DFT results

## ScHf2N in C2/m
DFT-r2SCAN results
ΔE_f: -1.09 eV atom⁻¹

## CuHfF2 in P-4
DFT-r2SCAN results
ΔE_f: -2.49 eV atom⁻¹

## Ta7Si in P21/m
DFT-r2SCAN results
ΔE_f: -0.22 eV atom⁻¹

## CaMo4Au2 in R-3m
DFT-r2SCAN results
ΔE_f: -0.21 eV atom⁻¹

## Ni2Sb2Se5 in P3m1
r²SCAN+rVV10 results
ΔE_f: -0.27 eV atom⁻¹

## Ru2Pd3Sb5 in P63/mmc, no spin
r²SCAN+rVV10 results
ΔE_f: -0.30 eV atom⁻¹

## CuSc2TaN4 in P2_1/m
DFT-r2SCAN results
ΔE_f: -1.47 eV atom⁻¹

## Ba3YInSb4 in C2
DFT-r2SCAN results
ΔE_f: -1.11 eV atom⁻¹

## NaLiTi2H2F12 in C2/c
DFT-r2SCAN results
ΔE_f: -3.14 eV atom⁻¹

## Hf3B in Pnma
DFT-r2SCAN results
ΔE_f: -0.39 eV atom⁻¹

## Ta2MoO7 in Pnna
r²SCAN+U+rVV10 results
ΔE_f: -2.80 eV atom⁻¹

## HfZrMn4 in R3m
DFT-r2SCAN results
ΔE_f: -0.14 eV atom⁻¹

## gallium suboxide in Pc
DFT-r2SCAN results
ΔE_f: -1.13 eV atom⁻¹
observed: Ga2O (phase not stated): formation enthalpy = -85 kcal/mol (298 K)

## K2BaMgI6 in Cmc2_1
DFT-r2SCAN results
ΔE_f: -1.67 eV atom⁻¹

## ZnInHfN3 in P2_1
r²SCAN+rVV10 results
ΔE_f: -0.80 eV atom⁻¹

## YBi2SbO7 in Amm2, NM calculation
DFT-r2SCAN results
ΔE_f: -2.00 eV atom⁻¹

## La2HfO4 in Pbam
DFT-r2SCAN results
ΔE_f: -3.37 eV atom⁻¹

## LuScCl4 in P-3m1
r²SCAN+rVV10 results
ΔE_f: -2.27 eV atom⁻¹

## NaFe2SbO6 in Pbcm
r²SCAN+U results
ΔE_f: -1.72 eV atom⁻¹

## MgRu5 in Pbcm
DFT-r2SCAN results
ΔE_f: 0.04 eV atom⁻¹

## La2FeS4 in I-42d
r²SCAN+rVV10 results
ΔE_f: -1.80 eV atom⁻¹

## AlNb3O6 in R-3c
DFT-r2SCAN results
ΔE_f: -2.71 eV atom⁻¹

## cesium telluride in I-42d
r²SCAN+rVV10 results
ΔE_f: -1.18 eV atom⁻¹
observed: Cs2Te (Pnma): formation enthalpy = -363 kJ/mol (at 298.15 K, by solution calorimetry)

## LaBiRuO5 in Pbcn
r²SCAN+rVV10 results
ΔE_f: -2.07 eV atom⁻¹